{"compound": "hexagonal LuHgIn", "space_group": "P63mc", "method": "DFT (PBEsol)", "magnetic moment per atom [μ_B/atom]": 0.00}
{"compound": "breithauptite (NiSb)", "space_group": "P63/mmc", "experiment": "volume 17.22 Å³/atom (diffraction)", "method": "r2SCAN meta-GGA", "cell volume per atom [Å³/atom]": 17.1}
{"compound": "Ga2Te3", "space_group": "Cc", "method": "G0W0 with the Wannier-Mott model (from r2SCAN)", "lowest direct excitonic transition energy from G₀W₀ and the Bethe–Salpeter equation [eV]": 1.78}
{"compound": "tetragonal Mg2CdZnS4", "space_group": "I-42m", "method": "r2SCAN meta-GGA", "ρ_calc [g/cc]": 3.29, "decomposition energy (negative if stable) [meV atom⁻¹]": 20, "cohesive energy (E_coh) [eV per atom]": 3.48}
{"compound": "orthorhombic HoIn2", "space_group": "Cmmm", "method": "r2SCAN meta-GGA", "rigidity modulus [GPa]": 40, "Young's modulus [GPa]": 99}
{"compound": "rhombohedral Ba3ZnO4", "space_group": "R-3c", "method": "HSE06 hybrid DFT", "computed Eg [eV]": 3.48}
{"compound": "tetragonal ZrCuGe2", "space_group": "P4/nmm", "method": "r2SCAN meta-GGA", "K0 [GPa]": 126}
{"compound": "trigonal BiInTe", "space_group": "P-3m1", "system": "(01-15) facet", "method": "r2SCAN meta-GGA", "WF [eV]": 3.94}